First-principles data

We ran r²SCAN on neutral antisite Pd on the Se sublattice in PdSe2 [Pbca, #61] (24-atom supercell) and found that its density of states within about 0.4 eV of the Fermi level is 0.566 states/eV per atom. We ran GGA-PBEsol on fcc Co and found that its lattice constant a is 3.476 Å, its density is 9.319 g/cm³, its mean distance to the nearest neighbour is 2.458 Å and its shortest distance between two atoms is 2.458 Å. When it is measured, a = 3.537 Å and the density is 8.7 g/cm³ (α, fcc, high-temperature phase). When a Bi-on-Ge substitution in SnGeO4 [Pmn2_1, #31] (1/4 substitution) is calculated with GGA-PBEsol (remark: doubtful: it includes the strain energy of another functional's geometry), the substitution energy is 2.76 eV. We ran GGA-PBE on the (10-11) surface of BaCd2Sb2 [P-3m1, #164] (slab thickness = 7.5 Å) and found that its ionization energy is 3.78 eV. We ran GGA-PBEsol on MoRu3Cu2 [P-6m2, #187] and found that its density of states within about 0.4 eV of the Fermi level is 1.084 states/eV per atom. We ran RPBE on an In-on-Cd substitution in ZnCdGe2P4 [I-4, #82] (1/4 substitution) (remark: doubtful: it includes the strain energy of another functional's geometry) and found that its substitution energy is 0.66 eV. We ran GGA-PBE on InAg3 [I4/mmm] and found that its energy of formation is -0.04 eV/atom. When Mg2SnGeN4 [Pc] is calculated with PET-OMat-S (machine-learned potential), the elastic Debye temperature is 552.9 K. We ran GGA-PBEsol on Sn3Ge3N8 [P-6, #174] and found that its volume is 14.2 Å³/atom. We ran GGA-PBE on a W-on-Re substitution in Ti2ReRu [Fm-3m, #225] (1/8 substitution) and found that its substitution energy is 1.11 eV. We ran MEAM (force field) on the (001) surface of CoPt [C2/m, #12] (slab thickness = 8.8 Å) and found that its surface energy is 2.47 J/m2. When the (001) surface of ScAlO3 [C2/m, #12] (slab thickness = 19.2 Å) is calculated with DFT-LDA (remark: doubtful: it includes the strain energy of another functional's geometry), the surface energy is 1.24 J/m2.